As measured, Al (Fm-3m) has a longitudinal speed of sound of 6.26 km/s (293 K, isotropic solid), a transverse speed of sound of 3.04 km/s (polycrystal, 295 K) and a Debye temperature of 428 K (fcc). With DFT-PBEsol, we obtain for Al (space group Fm-3m) a longitudinal speed of sound in a polycrystal of 6.696 km/s, a transverse speed of sound in a polycrystal of 3.345 km/s and an elastic Debye temperature of 441.9 K.
Calculations on Fe6GaGe2 (space group P-62m) with AM05 yield a calculated band gap of 0.00 eV.
Calculations on PdNiSn (space group P-62m, No. 189) with MACE-MPA-0 (machine-learned potential) yield a volume of 15.9 Å³ per atom.
With DFT (LDA), we obtain for Sr2C3 (space group Pnnm, No. 58) a calculated band gap of 1.38 eV.
With hybrid DFT (HSE06), we obtain for Mg2Pb2SnSe5 (space group I4/mmm, No. 139) (at 4 GPa) a calculated band gap of 0.38 eV.
With DFT-PBEsol, we obtain for FePt6Zn (space group P4/mmm, No. 123) a lattice constant a of 3.865 Å, a lattice constant c of 7.715 Å, a density of 18.61 g/cm³ and a mean distance to the nearest neighbour of 2.715 Å.
Calculations on Cs2CuAuC4 (space group P4/mmm, No. 123) with BEEF-vdW yield a lowest optical phonon at the zone centre (negative if imaginary) of 30.65 cm⁻¹.
With DFT (r2SCAN), we obtain for Rh7Co (space group I4/mmm, No. 139) a bulk modulus of 266 GPa.
With rMS-RPBEl, we obtain for GaBN2 (space group P3m1, No. 156) a volume of 8.7 Å³ per atom.
Calculations on UFe4B (space group P6/mmm, No. 191) with DFT (LDA) (remark: doubtful) yield a net moment of 0.33 μB per atom.
With HSE06+D3(BJ), we obtain for C8H20Cu2I2N4S4 (space group P-1, No. 2) (at 1 GPa) (remark: doubtful: the cell may not be fully relaxed) a mean electron mass of 9.08 electron masses.
With hybrid DFT (HSE06), we obtain for Mg2InSbO6 (space group R3, No. 146) a mean electron mass of 0.32 electron masses.
With hybrid DFT (HSE06), we obtain for Co4Ge (space group C2/c) a net moment of 1.35 μB per atom.
In experiments on C3H12GaN (R3m) at ambient pressure, a = 9.297, c = 6.665 Å (150 K, diffraction). With HSE06+D3, we obtain for C3H12GaN (space group R3m, No. 160) (at 8 GPa) a lattice constant a of 8.226 Å, a lattice constant c of 5.905 Å, a density of 1.898 g/cm³, a mean distance to the nearest neighbour of 1.213 Å, a shortest distance from H to its first shell of neighbours of 1.086 Å and a longest distance from H to its first shell of neighbours of 1.531 Å.
Calculations on W3NbAl2N2 (space group P3m1, No. 156) (on the lattice of Ti3NbAl2N2) with rSCAN yield a density of states within about 0.2 eV of the Fermi level of 0.782 states/eV per atom.
Experimentally, unstrained ZnSiP2 (I-42d) has a hole mass of 0.4 m_e. Calculations on chalcopyrite ZnSiP2 (space group I-42d, No. 122) (-0.8% biaxial strain in the (001) plane) with DFT (LDA) yield a hole mass (harmonic mean over directions) of 0.281 m_e.
Calculations on ordered NiSi0.5Ge0.5 (space group Fm-3m, No. 225) (at 12 GPa) with DFT (r2SCAN) yield a density of states within about 0.2 eV of the Fermi level of 0.300 states/eV per atom and a mean Fermi velocity of 6.855 10⁵ m/s.
Calculations on CrIr2 (space group Cm, No. 8) with vdW-DF3-opt2 yield a density of states within about 0.2 eV of the Fermi level of 0.833 states/eV per atom.
Calculations on ThCuPO (space group P4/nmm, No. 129) (+2% biaxial strain in the (110) plane) with DFT-PBEsol yield a volume of 15.6 Å³ per atom.
With r2SCAN+D3(BJ), we obtain for Ti2SnSe6 (space group P-31m, No. 162) (at 2 GPa) a density of states within about 0.2 eV of the Fermi level of 0.220 states/eV per atom.
Calculations on ordered Mg0.5Hg0.5S (space group Pmc2_1, No. 26) with DFT (r2SCAN) yield a mean electron mass of 0.20 electron masses.
Calculations on AuPd2CuSn2 (space group P3m1, No. 156) (-0.5% uniaxial strain along [1-100]) with hybrid DFT (HSE06) yield a density of states within about 0.2 eV of the Fermi level of 0.256 states/eV per atom, an energy relative to the unstrained cell of 0.218 meV/atom and a uniaxial stress, positive in tension of -0.409 GPa.
With DFT (r2SCAN), we obtain for CaMgAg3AuIn2 (space group R3m, No. 160) (R3m order with 17% unlike pairs) (remark: doubtful: it includes the strain energy of another functional's geometry) an energy of formation of -0.31 eV per atom.
Calculations on Sn3Bi2Se6 (space group P-31m, No. 162) with PET-MAD-S 1.6 (machine-learned potential) yield a volume of 29.5 Å³ per atom.